Task: estimate the r2SCAN result for In2Al2N3As (No. 6).
Answer: ΔH_f -0.58 eV per atom

Task: estimate the LDA result for C54 TiSi2 (No. 70).
Answer: ΔH_f -0.67 eV per atom
Experimentally, TiSi2 (Fddd) has a formation enthalpy of -170 kJ/mol (give or take 0.029, by high-temperature calorimetry).

Task: estimate the RPBE result for GaBP2 (P3m1) (remark: doubtful: it includes the strain energy of another functional's geometry).
Answer: ΔH_f -0.10 eV per atom

Task: estimate the rev-vdW-DF2 result for Ti3AlN4 (P3m1) (remark: doubtful: it includes the strain energy of another functional's geometry).
Answer: ΔH_f -1.50 eV per atom

Task: estimate the PBEsol result for W3GeSi5 (No. 5).
Answer: ΔH_f -0.29 eV per atom

Task: estimate the PBEsol result for SrSnP (No. 129).
Answer: ΔH_f -0.77 eV per atom

Q: What does PET-MAD-S 1.6 (machine-learned potential) give for ordered AlP0.5Sb0.5 (No. 8)?
A: The ΔH_f is -0.44 eV per atom.

Q: What does optB88-vdW give for a 2D form of FeTaSe4 (No. 8) (1-layer) (remark: doubtful: it includes the strain energy of another functional's geometry)?
A: The ΔH_f is -0.41 eV per atom.

Task: estimate the AM05 result for Ta2WMoAl12 (Pmmm) (remark: doubtful: it includes the strain energy of another functional's geometry).
Answer: ΔH_f -0.25 eV per atom

Task: estimate the PBE result for LaYGa2O6 (No. 121).
Answer: ΔH_f -2.58 eV per atom

Q: What does PBE+D3(BJ) give for Zr2SSe2Te (Pm)?
A: The ΔH_f is -1.29 eV per atom.

Q: What does r2SCAN give for NiIn2 (I4/mcm) (remark: doubtful: it includes the strain energy of another functional's geometry)?
A: The ΔH_f is -0.14 eV per atom.

Task: estimate the PBEsol result for a 2D form of Bi6Te6SeS2.
Answer: ΔH_f -0.26 eV per atom

Q: What does LDA give for Ge4SSeTe2 (No. 11) (remark: doubtful: it includes the strain energy of another functional's geometry)?
A: The ΔH_f is -0.16 eV per atom.

Q: What does r2SCAN give for Ce4IrRuFe2Si4 (No. 121) (remark: doubtful: it includes the strain energy of another functional's geometry)?
A: The ΔH_f is -0.67 eV per atom.

Task: estimate the r2SCAN result for PtPd3Si2Ge2 (No. 36).
Answer: ΔH_f -0.50 eV per atom

Q: What does PET-MAD-S 1.6 (machine-learned potential) give for SnGe2 (No. 12)?
A: The ΔH_f is 0.04 eV per atom.

Q: What does r2SCAN give for ordered W0.5Mo0.5O3 (No. 31) (remark: doubtful: it includes the strain energy of another functional's geometry)?
A: The ΔH_f is -2.14 eV per atom.

Q: What does r2SCAN give for Si3As4 (No. 215)?
A: The ΔH_f is -0.06 eV per atom.

Q: What does PBEsol give for Pt3NiSi4 (No. 8)?
A: The ΔH_f is -0.70 eV per atom.

Q: What does r2SCAN give for a 2D form of MgGe3O4?
A: The ΔH_f is -1.40 eV per atom.

Task: estimate the PBEsol result for Ag2In2TeSe3 (Fmm2).
Answer: ΔH_f -0.32 eV per atom

Task: estimate the PBEsol result for Lu3TaO7 (C2221).
Answer: ΔH_f -3.45 eV per atom

Task: estimate the PBE result for RuRh (No. 166).
Answer: ΔH_f 0.05 eV per atom